Calculations on rock-salt ScSb (Fm-3m) (-2% uniaxial strain along [001]) with PBE yield a mean density of states in a window of roughly ±0.2 eV centred on E<sub>F</sub> of 0.181 states/eV per atom and a Fermi-surface average of v<sub>F</sub> of 7.120 10⁵ m/s.
Calculations on rocksalt titanium nitride (ε_[110] = -0.5%, uniaxial) with MEAM (force field) yield a lowest ω<sub>opt</sub>(Γ) (< 0 if imaginary) of 540.8 1/cm.
Calculations on a 2D sheet of H<sub>4</sub>MgCdO<sub>4</sub> with PBEsol (remark: doubtful) yield an orientationally averaged effective hole mass (harmonic average) of 1.159 m0.
With GFN1-xTB (tight binding), we obtain for rhombohedral AlGa<sub>3</sub>P<sub>4</sub> (R3m, No. 160) ((0001) biaxial strain, ε = +2.4%) a strain energy E<sub>s</sub> of 11.38 meV/atom and a mean in-plane stress σ<sub>∥</sub> (positive = tensile) of 3.287 GPa.
Calculations on rhombohedral AlScLuYO<sub>6</sub> (R3, No. 146) with r2SCAN (remark: doubtful) yield an orientationally averaged effective hole mass (harmonic average) of 1.941 m0.
With PET-OMAD-S+D3(BJ) (machine-learned potential), we obtain for orthorhombic Mo<sub>3</sub>WS<sub>6</sub>Te<sub>2</sub> (Imm2, No. 44) ((010) biaxial strain, ε = -1.5%) an average volume per atom of 17.8 Å³ per atom.
Calculations on monoclinic Ge<sub>2</sub>Bi<sub>2</sub>SeTe<sub>4</sub> (Cm, No. 8) with r2SCAN yield an orientationally averaged effective hole mass (harmonic average) of 0.105 m0.
Measurements on InTe (P63/mmc) find a band gap of 2.1 eV (film, 1 layer, scanning tunnelling spectroscopy). Calculations on hexagonal indium monotelluride (P6<sub>3</sub>/mmc, No. 194) with LDA (remark: doubtful: the gap is so narrow that the bands may be crossed or inverted) yield a calculated E<sub>g</sub> (direct) of 0.145 eV.
With r2SCAN, we obtain for hexagonal boron nitride (P6<sub>3</sub>/mmc, No. 194) (relaxed from the NiAs structure type) (remark: doubtful: it includes the strain energy of another functional's geometry) an energy difference ΔE with respect to the wurtzite phase of 1862 meV/atom.
Calculations on Ni5CuAl6 (Cmmm) with LDA yield a calculated bandgap of 0.00 eV.
Calculations on Cr4GaS8 (F-43m) (on the lattice of V4GaS8) with PBE (remark: doubtful) yield a mean density of states in a window of roughly ±0.4 eV centred on E<sub>F</sub> of 0.315 states/eV per atom and a spin polarization near E<sub>F</sub> of 78.87 %.
With LAK, we obtain for Mn2ZrTiO6 (R3) (+1.5% biaxial strain in the (0001) plane, other dimensions held) (remark: doubtful: it includes the strain energy of another functional's geometry) a strain energy E<sub>s</sub> of -29.39 meV/atom.
Calculations on orthorhombic ZrHf<sub>4</sub>CN<sub>4</sub> (Imm2, No. 44) ((001) plane strained biaxially by -2.4%, remaining dimensions unchanged) with LAK yield a mean density of states in a window of roughly ±0.2 eV centred on E<sub>F</sub> of 0.258 states/eV per atom.
With r2SCAN, we obtain for rhombohedral CdY<sub>2</sub>P<sub>2</sub>Br<sub>2</sub> (R3m, No. 160) ((0001) biaxial strain, ε = -0.75%) a unit cell dimension a of 8.184 Å, a cell length c of 21.13 Å, a volumetric mass density of 4.162 g/cc, a ⟨d<sub>NN</sub>⟩ of 2.658 Å, a shortest P–neighbor distance in the first coordination shell of 2.402 Å and a distance from P to its farthest first-shell neighbor of 2.688 Å.
With PBE, we obtain for tetragonal NiV<sub>2</sub>B (I-4, No. 82) a ΔH<sub>f</sub> of -0.37 eV per atom.
Calculations on monoclinic In<sub>8</sub>P<sub>7</sub>Sb (Cm, No. 8) with PBE yield a calculated bandgap of 0.00 eV.